formula; symmetry; system; theory; result; measured
AgHg2Xe2I5; P1; -; r2SCAN+D4; "density 5.15 g/cm³; energy above competing phases 18 meV/atom"; -
orthorhombic Sn2CaCl6; Amm2; -; r2SCAN+rVV10; formation energy -1.7 eV/atom; -
rhombohedral CoSrF6; R-3; -; DFT-r2SCAN; "density 3.95 g/cm³; energy above competing phases 39 meV/atom; cohesive energy 4.28 eV/atom"; -
AlSbO3; P-31m; -; DFT-PBE; "density 3.36 g/cm³; energy above competing phases 1 meV/atom; cohesive energy 5.25 eV/atom"; -
monoclinic MoWK2O6; C2/m; -; r2SCAN+U; net magnetic moment 0.1 μB/atom; -
chalcopyrite SnZnP2; I-42d; -; DD-RSH-CAM with spin-orbit coupling; theoretical band gap 1.8 eV; band gap 1.64 eV (chalcopyrite, photoelectrochemical measurement)
triclinic Al4Cu3YO12; P-1; -; DFT-r2SCAN; theoretical least direct gap 1.15 eV; -
tetragonal BeAg5F4; P4/n; -; DFT-r2SCAN; net magnetic moment 0.0 μB/atom; -
monoclinic CaCs2P2O7; Cm; -; DFT-r2SCAN; "density 3.99 g/cm³; cohesive energy 5.22 eV/atom"; -
Li5AlSi2; Pmmn; -; DFT-PBE; "density 1.50 g/cm³; cohesive energy 2.83 eV/atom; states at Fermi level 0.10 per eV per atom"; -
cubic NbTl3S4; I-43m; species: O2, start: crystal; DFT-r2SCAN; "energy given off on taking up O2 4.63 eV per molecule; mass that the first step takes up as O2 5.0 %"; -
orthorhombic RbCsO; Pnma; -; DFT-r2SCAN; formation energy -1.1 eV/atom; -
trigonal WTa3C4; P3m1; -; DFT-r2SCAN; net magnetic moment 0.0 μB/atom; -
monoclinic TaKRb2Se4; C2/c; -; DFT-r2SCAN; net magnetic moment 0.0 μB/atom; -
rhombohedral Co3Ce2Si; R-3m; -; DFT-PBE; bulk modulus 136 GPa; -
tetragonal Nb2ZrGe2; P4/mbm; -; DFT-r2SCAN; bulk modulus 168 GPa; -
rhombohedral Ca5Sb2Te3Cl10; R-3m; -; r2SCAN+rVV10; volume 29 Å³/atom; -
tetragonal NbK2I4F2; I4/mmm; -; r2SCAN+rVV10; "density 4.03 g/cm³; energy above competing phases 13 meV/atom; cohesive energy 3.63 eV/atom"; -
tetragonal TlBCl4; P-421c; -; DFT-r2SCAN; "density 3.57 g/cm³; cohesive energy 3.41 eV/atom"; -
BaPd3Pb2; Pmmn; -; DFT-r2SCAN; "density 10.04 g/cm³; energy above competing phases 23 meV/atom; cohesive energy 3.81 eV/atom; states at Fermi level 0.35 per eV per atom"; -
rhombohedral SnHgSe2; R-3m; -; r2SCAN+rVV10; formation energy -0.3 eV/atom; -
trigonal Pb2ZnNiLa2; P3m1; -; DFT-r2SCAN; "shear modulus 33 GPa; Young's modulus 84 GPa"; -
Ni5CuTe2; I4/mmm; -; DFT-PBE; "density 7.63 g/cm³; energy above competing phases 39 meV/atom; cohesive energy 4.08 eV/atom; states at Fermi level 1.28 per eV per atom"; -
IrZnGa; Pmmm; -; DFT-r2SCAN; net magnetic moment 0.0 μB/atom; -